Calculated properties

LuPtSi (No. 189) by PBE => mean atomic volume 17.6 Å³ per atom
PCl4 (No. 4) by r2SCAN+rVV10 => net spin moment 0.00 μ_B/atom
KOH·2H2O (No. 99) by r2SCAN+rVV10, Reuss's bound at 300 K => r2SCAN Reuss-averaged bulk modulus at 300 K 18 GPa
KRh2Cd2Sn2 (No. 115) by the learned potential PET-MAD, at its own relaxed structure and not DFT's => equilibrium volume predicted by a machine-learned interatomic potential 25.24 Å³ per atom, formation energy ΔEf predicted by a machine-learned interatomic potential (MLIP) for its own relaxed structure -0.222 eV atom⁻¹, MLIP hull distance at the MLIP-optimized geometry 137 meV per atom
AlOCl (No. 59) by HSE06 => computed energy band gap 7.29 eV
PbF2 (No. 164) by PBE => mean atomic volume 16.0 Å³ per atom; vs measured: PbF2 (Fm-3m): volume = 17.46 Å³/atom (diffraction)
LaAuO3 (No. 12) by r²SCAN => ΔEf -2.06 eV atom⁻¹
AgIrF6 (No. 132) by r²SCAN => ΔEf -1.59 eV atom⁻¹
LuZn3 (No. 63) by r²SCAN => ΔEf -0.33 eV atom⁻¹
AlHSe (No. 19) by r2SCAN+rVV10 => mass per unit volume 3.62 g/cm³, energy relative to competing phases 15 meV per atom, atomisation energy per atom 3.50 eV atom⁻¹
LiBaP7 (P-1) by r²SCAN => computed energy band gap 2.14 eV
KFeNiAs2 (No. 129) by r²SCAN => mass per unit volume 4.82 g/cm³, atomisation energy per atom 3.58 eV atom⁻¹, density of states at the Fermi level 0.46 per eV per atom
LiV3O6 (No. 1) by r2SCAN+U => ΔEf -2.46 eV atom⁻¹
Ba2InReO6 (No. 225) by r²SCAN => maximum local magnetic moment 0.94 μB, saturation magnetization 0.17 T, abs(P(EF)) 100 %, lowest energy among non-FM spin configurations, referenced to FM 5 meV per magnetic atom
Co3Fe2F15 (No. 15) by r2SCAN+U => ΔEf -2.33 eV atom⁻¹
MnClF (No. 14) by r2SCAN+U => mean atomic volume 17.2 Å³ per atom
CsNa2BP2 (No. 139) by derived from G0W0 with the Bethe-Salpeter equation (from r2SCAN) => computed distance of the optical gap E_opt from 3.1 eV 0.10 eV
YAsOSe2 (No. 11) by r²SCAN => net spin moment 0.00 μ_B/atom
BaMgI4 (No. 125) by HSE06 => computed direct gap Eg^dir 4.49 eV
K2GaF5 (No. 123) by r2SCAN+rVV10 => ΔEf -3.07 eV atom⁻¹
Lu4Pt7Al6 (No. 229) by PBE => mass per unit volume 12.34 g/cm³, energy relative to competing phases 3 meV per atom, atomisation energy per atom 5.59 eV atom⁻¹, density of states at the Fermi level 0.38 per eV per atom
K2MnSe2 (No. 72) by PBE => computed energy band gap 1.86 eV
BiCdO2Cl (No. 63) by DD-r2SCANH with spin-orbit coupling => lowest direct band-to-band transition energy minus band gap in DD-r2SCANH 0.10 eV
Y3CrO4Se2 (No. 164) by r2SCAN+rVV10 (remark: the magnetic order is undecided) => maximum local magnetic moment 2.97 μB, saturation magnetization 0.21 T, lowest energy among non-FM spin configurations, referenced to FM 0.0 meV per magnetic atom
half-Heusler TaRuSb by r2SCAN+rVV10 => net spin moment 0.00 μ_B/atom
Pt2CuSi (No. 225) by r²SCAN => mean atomic volume 13.5 Å³ per atom
BaRhPd4As3 (Cmcm), element: As by r²SCAN => Vzz(As) 8.82 10²¹ V/m², asymmetry parameter of the electric field gradient at the arsenic site 0.03, nuclear quadrupole coupling constant (NQCC) of ⁷⁵As 66.3 MHz, As-75 NQR line position 33.2 MHz
LaCuSi (P63/mmc) by PBE => mean atomic volume 21.6 Å³ per atom; vs measured: volume = 21.41 Å³/atom (diffraction)
PuF4 (No. 42) by r²SCAN => ΔEf -3.89 eV atom⁻¹; vs measured: PuF4 (C2/c): formation enthalpy = -1850 kJ/mol (298 K)
LaBiO2Te (No. 62), start: r²SCAN by GW (G₀W₀@r2SCAN) => computed energy band gap 2.12 eV
K2FeZrSe4 (No. 10) by r²SCAN => ΔEf -1.23 eV atom⁻¹
LiSbSe2 (No. 58) by r2SCAN+rVV10 => mass per unit volume 5.16 g/cm³, energy relative to competing phases 47 meV per atom, atomisation energy per atom 3.13 eV atom⁻¹, density of states at the Fermi level 0.09 per eV per atom